Calculated properties

r2SCAN predicts that monoclinic nickel(II) niobate (C2/m) has a cell volume per atom of 12.1 A^3/atom. Measurements on NiNb2O6 (Pbcn) find a volume of 11.09 Å³/atom (diffraction).

r2SCAN gives orthorhombic Si₃Al₅ (Cmmm) a cell volume per atom of 15.1 A^3/atom.

HSE06 gives monoclinic indium gallium aluminum nitride (InGaAl₂N₄) (C2/m) (at p = 12 GPa) a cell volume per atom of 9.2 A^3/atom.

WC predicts that orthorhombic ordered Sn₀.₅Si₀.₅O₂ (Cmmm) ((010)-plane biaxial strain: +2%) has a cell volume per atom of 10.5 A^3/atom.

MACE-MPA-0 (machine-learned potential) gives tetragonal ordered ZnS₀.₅Se₀.₅ (P4̄m2) (at p = 1.5 GPa) a cell volume per atom of 21.4 A^3/atom.

PET-OMat-S (machine-learned potential) gives monoclinic Ti₂Ni₂Pd intermetallic (C2/m) a cell volume per atom of 13.7 A^3/atom.

rev-vdW-DF2 predicts that A15 V₃Ge has a cell volume per atom of 13.4 A^3/atom. Experiment gives V3Ge (Pm-3n) a volume of 13.65 Å³/atom (diffraction).

LDA gives triclinic CaMgTl₂Br₃Cl₃ (P1) (remark: doubtful: the cells may differ in a second way, such as a distortion that only some of them made, so their differences needn't come from the stated change) a cell volume per atom of 26.7 A^3/atom.

HISS predicts that C49 titanium disilicide ((100)-plane biaxial strain: +1%) has a cell volume per atom of 14.0 A^3/atom. Experiment gives unstrained TiSi2 (Fddd) a volume of 14.14 Å³/atom (diffraction).

r2SCAN gives cubic Ba₂HgIn intermetallic (Fm3̄m) a cell volume per atom of 37.7 A^3/atom.

LDA gives tetragonal gallium orthovanadate (I4̄) a cell volume per atom of 19.8 A^3/atom.

vdW-DF3-opt2 gives orthorhombic Ga₄PAsSb₂ (Pmm2) ([010] axis strained uniaxially by -1.5%) a cell volume per atom of 25.2 A^3/atom.

r2SCAN+rVV10 predicts that GeBi2Te4 (R-3m) (-0.75% uniaxial strain along [1-100]) has a cell volume per atom of 32.4 A^3/atom. In experiments on unstrained GeBi2Te4 (R-3m), the volume is 29.61 Å³/atom (diffraction).

r2SCAN+SOC predicts that trigonal ordered Mg₀.₅Zn₀.₅Te (P3̄1m) has a cell volume per atom of 25.1 A^3/atom.

PET-OMAD-S (machine-learned potential) gives CdPbSe2 (Pmc21) a cell volume per atom of 31.7 A^3/atom.

PBEsol predicts that orthorhombic iridium gallium oxide (IrGaO₄) (Cmmm) has a cell volume per atom of 10.4 A^3/atom.

r2SCAN+rVV10 gives monoclinic cadmium lead oxide (Cd₂PbO₄) (C2/m) a cell volume per atom of 14.0 A^3/atom.

r2SCAN gives cubic strontium thorium fluoride (SrThF₆) (Fm3̄m) a cell volume per atom of 25.2 A^3/atom.

SevenNet-l3i5 (machine-learned potential) predicts that rhombohedral Tl₂NbIO₆ (R3m) has a cell volume per atom of 16.6 A^3/atom.

PET-MAD-S 1.6 (machine-learned potential) gives Cd7Se3Te4 (R3m) a cell volume per atom of 32.4 A^3/atom.

HSE06 predicts that tetragonal AuGeP₂ (I4̄2d) has a cell volume per atom of 20.7 A^3/atom.

MS-PBEl predicts that trigonal B₄NP₂Sb (P3m1) has a cell volume per atom of 11.9 A^3/atom.

r2SCAN predicts that hexagonal scandium monoantimonide (P6₃/mmc) has a cell volume per atom of 26.0 A^3/atom. Experiment gives ScSb (Fm-3m) a volume of 24.87 Å³/atom (diffraction).

r2SCAN+rVV10 predicts that trigonal HgGeS (P3m1) ((0001)-plane biaxial strain: +1.2%) has a cell volume per atom of 25.3 A^3/atom.